DFT results

According to r2SCAN, a neutral Cu-on-Pt antisite (next to 10 Cu and 2 Pt) in Pt3Cu5 (space group Cmmm) (32-atom cell) has a N(E) within ~0.4 eV of EF of 0.581 states/eV per atom.
According to MACE-MPA-0+D3(BJ) (machine-learned potential), AlBaIrO₆ (space group P312, trigonal) has a lowest q = 0 optical phonon frequency ν_opt (minus sign if imaginary) of 80.54 cm-1.
At the HISS level, a (110) slab of Al₄CoCu₂ (space group C2/m, monoclinic) (film thickness 7.9 Å) shows a work function Φ of 4.38 eV.
According to r2SCAN, Cu substituting for Ir in IrPt (space group P4/nmm) (1 in 16) has a substitutional energy of -0.02 eV.
According to SG4, a freestanding sheet of Hf₂Se₁₀Sn₃ (space group C2/m, monoclinic) (2 layers thick) has a work function Φ of 5.82 eV.
According to HSE06, F₆Fr₃Ir (space group Fm3̄m, cubic) has a theoretical minimum direct band gap of 3.808 eV.
At the r2SCAN level, neutral nickel on the platinum site (site 3 of 3) in Ge₃NiPt₄Sr₂ (space group P4̄m2, tetragonal) (30-atom host supercell) shows a mean radial shift ⟨Δr⟩ of the defect's first neighbours (negative if inward) of -0.197 Å and a maximum displacement of a host atom from its unrelaxed position of 0.325 Å.
At the r2SCAN+SOC level, neutral nickel on the tin site (6-fold site) in Ni₃Sn₄ (space group R3̄m, rhombohedral) (28-atom host supercell) shows a N(E) within ~0.4 eV of EF of 0.492 states/eV per atom.
According to PET-OMAD-S (machine-learned potential), CsPbBr3 (space group Cmcm) has a formation enthalpy of -1.41 eV per atom.
At the HSE06 level, a (100) slab of CoGaPtTi (space group I4̄m2, tetragonal) (film thickness 3.9 Å) shows a N(E) within ~0.2 eV of EF of 0.328 states/eV per atom.
According to HSE06, a substitutional mercury impurity at the zinc site in ordered Cd₀.₇₅Zn₀.₂₅S (space group R3m, rhombohedral) (1-in-4 replacement) has a substitutional energy of 1.23 eV.
At the r2SCAN level, a neutral P-on-V antisite (8-fold site) in V5P3 (space group P63/mcm) (32-atom cell, P-rich) shows a formation enthalpy of 1.95 eV.
At the rev-vdW-DF2 level, nickel oxide (space group I4/mmm, tetragonal) (remark: doubtful) shows an atomic volume of 9.0 A^3/atom. In experiments on NiO (Fm-3m), the volume is 9.08 Å³/atom (diffraction).
At the PBEsol level, a (101̄1) slab of Rh₂Sn₄Zn (space group R3̄m, rhombohedral) (film thickness 7.4 Å) shows a N(E) within ~0.2 eV of EF of 0.540 states/eV per atom.
According to PBEsol, a neutral vacancy on the potassium sublattice in Cl₂I₂K₂Mg (space group I4/mmm, tetragonal) (35-atom host supercell) (remark: doubtful: the moment doesn't fit the electron count, so bands are partly filled on this k-mesh) has a M_tot per cell of 0.857 Bohr magnetons and a largest on-site spin moment of 0.086 Bohr magnetons.
According to DD-r2SCANH, ordered Al₀.₅In₀.₅Br₃ (space group C2, monoclinic) has a theoretical energy gap of 5.15 eV.
At the r2SCAN level, lanthanum tantalate (space group Cmc2₁, orthorhombic) shows an atomic volume of 13.7 A^3/atom. Experimentally, it has a volume of 13.63 Å³/atom (diffraction).
According to PET-MAD-S 1.6 (machine-learned potential), Hf₆N₅ (space group C2/m, monoclinic) has an incompressibility of 220 GPa.
According to PBEsol, AsPd₁₄Zn (space group Amm2, orthorhombic) has a N(E) within ~0.4 eV of EF of 1.171 states/eV per atom.
At the PBEsol level, Ni₂Pd₅ (space group I4/mmm, tetragonal) shows a N(E) within ~0.2 eV of EF of 1.751 states/eV per atom, a near-EF spin polarization of -37.42 %, a VRH shear modulus G of 66.97 GPa, a Hill-averaged Young's modulus of 181.3 GPa, an elastic modulus C11 of 310.9 GPa and an elastic modulus C12 of 131.8 GPa.
According to LDA, AlC₂CrTi₄ (space group P6̄m2, hexagonal) has a N(E) within ~0.4 eV of EF of 0.608 states/eV per atom, a near-EF spin polarization of 10.30 % and a largest on-site spin moment of 1.738 Bohr magnetons.
At the r2SCAN level, tantalum monoboride (space group P2₁/m, monoclinic) shows an atomic volume of 11.3 A^3/atom. In experiments on TaB (Cmcm), the volume is 11.21 Å³/atom (diffraction).
According to r2SCAN, a neutral Sr vacancy in Sr4YSe5 (space group I4/m) (30-atom cell) has a mean radial shift ⟨Δr⟩ of the defect's first neighbours (negative if inward) of 0.073 Å and a maximum displacement of a host atom from its unrelaxed position of 0.152 Å.
At the PBEsol level, a neutral vacancy on the calcium sublattice in CaF₆He₂Zr (space group Fm3̄m, cubic) (40-atom host supercell) (remark: doubtful: the cell's symmetry or starting geometry may have kept it from a lower structure) shows a theoretical maximum gap around the Fermi energy of 6.739 eV and a theoretical occupied-unoccupied gap of 0.000 eV.